Simulation summary

We ran PBEsol on ordered Mg$_{0.5}$Cd$_{0.25}$Zn$_{0.25}$O in P4mm (under uniaxial strain of +1.6% in the [110] direction, other dimensions fixed) (remark: without LO-TO splitting) and found that its highest-frequency Γ mode without LO–TO splitting is 561 cm-1.

We ran SevenNet-l3i5 (machine-learned potential) on MgZn3Se4 in P3m1 (remark: without LO-TO splitting) and found that its highest-frequency Γ mode without LO–TO splitting is 293 cm-1.

In the lab, PbF2 (Fm-3m) shows a highest zone-centre phonon of 257 cm⁻¹ (300 K, Raman scattering). When PbF2 in Fm-3m is calculated with PBE (remark: without LO-TO splitting), the highest-frequency Γ mode without LO–TO splitting is 237 cm-1.

We ran PBEsol on HfMoN$_2$ (hafnium molybdenum nitride) in P-3m1 (remark: without LO-TO splitting) and found that its highest-frequency Γ mode without LO–TO splitting is 581 cm-1.

When ordered Sn$_{0.5}$Ge$_{0.25}$Si$_{0.25}$O$_2$ in I-4 is calculated with PBEsol (remark: without LO-TO splitting), the highest-frequency Γ mode without LO–TO splitting is 847 cm-1.

When TaNiSi (tantalum nickel silicide) in F-43m is calculated with LAK (remark: without LO-TO splitting), the highest-frequency Γ mode without LO–TO splitting is 295 cm-1.

When Ge3Hf3N8 in R-3m is calculated with PET-OMAD-S+D3(BJ) (machine-learned potential) (remark: without LO-TO splitting), the highest-frequency Γ mode without LO–TO splitting is 807 cm-1.

When RuCoIrSi6 in I4mm is calculated with PET-OMat-S (machine-learned potential) (remark: without LO-TO splitting), the highest-frequency Γ mode without LO–TO splitting is 343 cm-1.

When AuGaSe$_2$ (gold gallium selenide) in P3m1 is calculated with MACE-MPA-0 (machine-learned potential) (remark: without LO-TO splitting), the highest-frequency Γ mode without LO–TO splitting is 229 cm-1.

In experiments on SiC (R3m), the highest zone-centre phonon is 965 cm⁻¹ (15R, Raman). When 15R-SiC in R3m is calculated with PBEsol (remark: without LO-TO splitting), the highest-frequency Γ mode without LO–TO splitting is 923 cm-1.

We ran PET-OMAD-S (machine-learned potential) on rock-salt YAs (at p = 3 GPa) (remark: without LO-TO splitting) and found that its highest-frequency Γ mode without LO–TO splitting is 194 cm-1.

We ran PBEsol on ordered Mg$_{0.75}$Zn$_{0.25}$S in Pm-3m (-2.25% equibiaxial strain in (001)) (remark: without LO-TO splitting) and found that its highest-frequency Γ mode without LO–TO splitting is 362 cm-1.

When Sn$_2$Cd$_3$Se$_4$Te in I4mm is calculated with PET-MAD-S 1.6 (machine-learned potential) (remark: without LO-TO splitting), the highest-frequency Γ mode without LO–TO splitting is 166 cm-1.

When unstrained CdTe (F-43m) is measured, the highest zone-centre phonon is 141 cm⁻¹ (Raman scattering). We ran PBEsol+D3 on zinc-blende CdTe in F-43m (+1.5% biaxial strain in the (001) plane) (remark: without LO-TO splitting) and found that its highest-frequency Γ mode without LO–TO splitting is 149 cm-1.

When intermetallic W$_2$Al$_3$ in Fmmm is calculated with PET-OMAD-S (machine-learned potential) (remark: without LO-TO splitting), the highest-frequency Γ mode without LO–TO splitting is 349 cm-1.

When intermetallic AlCu in P-6m2 is calculated with PET-MAD-S 1.6 (machine-learned potential) (remark: without LO-TO splitting), the highest-frequency Γ mode without LO–TO splitting is 313 cm-1.